DFT-r2SCAN run on BeSO4 (beryllium sulfate) (F-43m) finished: volume per atom = 14.8 Å³ per atom [lab value: BeSO4 (I-4): volume = 11.59 Å³/atom (diffraction)]